Crystal	Space group	experiment	Functional	Pressure shift rate of the highest-frequency vibrational mode [cm-1/GPa]	Mode gamma of the highest-energy phonon	Minimum mode Grüneisen parameter for frequencies at or above 50 cm-1	Bulk modulus [GPa]
Ba2Mg17	R-3m	-	DFT (r2SCAN)	12.1	1.38	0.5	32
SrCr2As2	I4/mmm	-	DFT (r2SCAN)	5.0	1.13	0.8	58
cubic Hf3SiO8	P-43m, no. 215	-	DFT (r2SCAN)	3.5	1.06	0.07	253
tetragonal Nb2Co2InSb	I-42d, no. 122	-	DFT (r2SCAN)	2.5	1.45	0.95	167
TaB	Cmcm	bulk modulus 302 GPa (compression measurement)	DFT (r2SCAN)	3.8	1.92	1.43	300
monoclinic Ba3Bi2(PO4)4	C2/c, no. 15	-	DFT (r2SCAN)	1.6	0.08	-0.26	55
MgAlCrO4	Imma	-	r²SCAN+U	4.4	1.17	-0.05	193
tetragonal BiCu3S4	I-42m, no. 121	-	DFT (r2SCAN)	6.9	1.74	-1.4	75